Computed values

Crystal & Symmetry & Case & Method & Remark & Result & experiment \\
\hline
(111)-oriented YOs$_{2}$B$_{2}$ surface & Fddd & - & RPBE & - & E$_{ad}$ of N using RPBE -1.03 eV & - \\
W$_{5}$ReSi$_{12}$ & Cmme & - & r2SCAN & - & V/N 13.3 A^3/atom & - \\
ZrZnAl$_{6}$ & P4/mmm & - & r2SCAN & - & modulus of rigidity (G) 55.6 GPa; Young's modulus of elasticity 140 GPa & - \\
inverse perovskite Ba$_{3}$SiO & - & - & HSE06 & - & calculated band gap 0.60 eV & band gap = 0.62 eV (orthorhombic inverse perovskite, ceramic, 300 K, diffuse reflectance) \\
Mo3B4 & Immm & rich: B & r2SCAN & - & E$_{surf}$ for the lowest-energy termination of the most easily formed face in the B-rich limit 2.01 J m⁻²; Φ (lowest-energy face, lowest-energy termination, B-rich limit) 4.76 eV & - \\
Mg$_{2}$Tc$_{3}$Ge & P6$_{3}$/mmc & - & PBEsol & - & E$_{form}$ 0.06 eV atom⁻¹ & - \\
Ca$_{2}$PaN$_{3}$ & C2/m & - & r2SCAN & - & magnetic moment 0.00 μ_B/atom & - \\
LuSc2P3 & P-3m1 & - & r2SCAN & - & E$_{form}$ -1.72 eV atom⁻¹ & - \\
CuInSe$_{2}$ & P4/m & - & r²SCAN+rVV10 & - & E$_{form}$ -0.44 eV atom⁻¹ & CuInSe2 (I-42d): formation enthalpy = -200 kJ/mol \\
SiC$_{4}$H$_{12}$ & I$\bar{4}$3m & - & r2SCAN & - & V/N 11.3 A^3/atom & - \\
NiPd$_{3}$Be$_{4}$ & P4/mmm & compare: mixture & PBEsol & - & PBEsol equilibrium volume 10.38 A^3/atom; PBEsol formation enthalpy ΔH$_{f}$ at 0 K -0.580 eV atom⁻¹ & - \\
Pd2PtAs6 & Pbca & no spin & r²SCAN+rVV10 & - & crystal density 8.79 g/cc; cohesive energy per atom 4.15 eV atom⁻¹; N(E$_{F}$) 0.039 per eV per atom & - \\
InMoO$_{4}$(OH) & P$\bar{1}$ & - & HSE06+D3 & - & E$_{form}$ -1.67 eV atom⁻¹ & - \\
LuOF & R$\bar{3}$m & - & r2SCAN & - & V/N 12.5 A^3/atom & - \\
12R-Cs$_{2}$NaCrF$_{6}$ & - & - & r²SCAN+U & - & weighted surface energy of the Wulff shape 0.33 J m⁻²; largest {hkl} Wulff area fraction 84 %; flatness of the Wulff polyhedron 1; elongation of the equilibrium crystal shape 1.47; nanoparticle formation energy (size 5 nm) -3.087 eV atom⁻¹ & - \\
B$_{2}$O$_{3}$ & Cmcm & - & r2SCAN & - & crystal density 2.32 g/cc; E$_{compound}$ − E$_{competing}$ phases 35 meV per atom; cohesive energy per atom 6.69 eV atom⁻¹ & B2O3 (amorphous): density = 1812 kg/m³ (298 K); B2O3 (hexagonal, P3121): cohesive energy = 6.4718 eV per atom (0 K) \\
ZrTa$_{2}$SnC$_{2}$ & R$\bar{3}$m & - & r2SCAN & - & bulk modulus B 170 GPa & - \\
PaOI3 & Cmcm & - & r²SCAN+rVV10 & - & crystal density 5.96 g/cc; E$_{compound}$ − E$_{competing}$ phases 49 meV per atom; cohesive energy per atom 4.66 eV atom⁻¹ & - \\
9R-BaRuO3 & R-3m & - & PBEsol & - & E$_{form}$ -1.91 eV atom⁻¹ & - \\
Gd$_{3}$SbO$_{7}$ & Cmcm & - & r2SCAN & the magnetic order is undecided & maximum local magnetic moment 6.88 μ_B; magnetisation μ$_{0M}$ 0.00 T; ferromagnetic stabilization energy relative to the lowest competing magnetic order -3 meV per magnetic atom & - \\
PbSe & Cmcm & - & optB86b-vdW & - & sliding energy barrier 3.85 meV Å⁻²; sliding barrier ΔE$_{slide}$ (larger value if there are two inequivalent gaps) 3.85 meV Å⁻² & - \\
KSrPaZrO$_{6}$ & P2$_{1}$ & - & r2SCAN & - & crystal density 6.03 g/cc; E$_{compound}$ − E$_{competing}$ phases 17 meV per atom; cohesive energy per atom 6.64 eV atom⁻¹ & - \\
LiFePt$_{2}$ & P4/mmm & - & r2SCAN & - & crystal density 13.94 g/cc; E$_{compound}$ − E$_{competing}$ phases 72 meV per atom; cohesive energy per atom 4.84 eV atom⁻¹; N(E$_{F}$) 0.39 per eV per atom & - \\
Ba2MgO2F2 & I4/mmm & - & r2SCAN & - & bulk modulus B 77 GPa & - \\
K2ZnTe2 & Ibam & (010) surface, sites: 1 & the study of adsorption in the RPA (on RPBE's orbitals and r²SCAN+rVV10's structures) & - & RPA adsorption energy of H 1.88 eV & - \\
KTl$_{7}$U$_{2}$O$_{10}$ & Cm & - & r2SCAN & - & magnetic moment 0.00 μ_B/atom & - \\
DyPaO$_{4}$ & I4$_{1}$/a & - & r2SCAN & - & E$_{form}$ -4.03 eV atom⁻¹ & - \\
Ni$_{2}$SnBr$_{6}$ & P$\bar{3}$1c & - & r²SCAN+rVV10 & - & modulus of rigidity (G) 6 GPa; Young's modulus of elasticity 16 GPa & - \\
GaRhSe3 & R3m & - & r²SCAN+rVV10 & - & bulk modulus B 48 GPa & - \\
MgV$_{2}$O$_{3}$ & Immm & - & HSE06 & - & calculated minimum vertical gap between the valence and conduction bands 3.65 eV; crystal density 4.96 g/cc; E$_{compound}$ − E$_{competing}$ phases 1 meV per atom & - \\
ordered W$_{0.5}$Mo$_{0.5}$GaB & Pmmn & - & revTPSS & - & crystal density 10.62 g/cc; N(E$_{F}$) 0.21 per eV per atom & - \\
La$_{4}$Mg$_{3}$W$_{3}$O$_{18}$ & C2/m & - & HSE06 & - & calculated band gap including spin-orbit coupling 4.27 eV; crystal density 6.70 g/cc; E$_{compound}$ − E$_{competing}$ phases 9 meV per atom & - \\